Calculated properties

TaVO$_5$ [I4mm] / r²SCAN / cell volume per atom: 16.9 Å^3/atom; vs lab value: TaVO5 (Pnma): volume = 16.19 Å³/atom (diffraction)